First-principles data

Calculations on double perovskite Ba₂MnWO₆ in No. 225 with AM05 (remark: not the ground state) yield a volume of 13.6 Å³/atom.

With HISS, we obtain for Sr5Ag in P4/mmm (-1% biaxial strain in the (100) plane) a volume of 47.7 Å³/atom.

With GGA-PBEsol, we obtain for monoclinic In₅GaSb₃As₃ in No. 8 a volume of 30.4 Å³/atom.

With MS2, we obtain for Cu2GeAs2 in I-42d a volume of 18.3 Å³/atom.

With DFT-LDA, we obtain for triclinic CaC₂ in No. 2 a volume of 14.8 Å³/atom. Experimentally, CaC2 (P-1) has a volume of 16.32 Å³/atom (diffraction).

With r²SCAN, we obtain for monoclinic Au₂CuIn₂ in No. 12 (remark: doubtful: it relaxed to a cell whose proportions differ from the given one's by over 8%) a volume of 18.7 Å³/atom.

Calculations on NiAl2 in C2/m (-1.5% biaxial strain in the (100) plane) with GGA-PBEsol yield a volume of 13.1 Å³/atom.

Calculations on Ne in Fm-3m with PET-MAD-S 1.6+D3(BJ) (machine-learned potential) yield a volume of 16.9 Å³/atom.

With GGA-PBEsol, we obtain for orthorhombic Hf₂TiCrN₄ in No. 25 (under biaxial strain of +0.8% in the (100) plane) a volume of 10.4 Å³/atom.

Calculations on H2CdF4 in C2/m with PET-OMAD-S (machine-learned potential) yield a volume of 10.7 Å³/atom.

With HSE, we obtain for cubic ZrCoCu₄ in No. 216 (remark: doubtful) a volume of 13.7 Å³/atom.

Calculations on cubic CrFe₃ in No. 223 with GGA-PBEsol (remark: doubtful) yield a volume of 11.1 Å³/atom.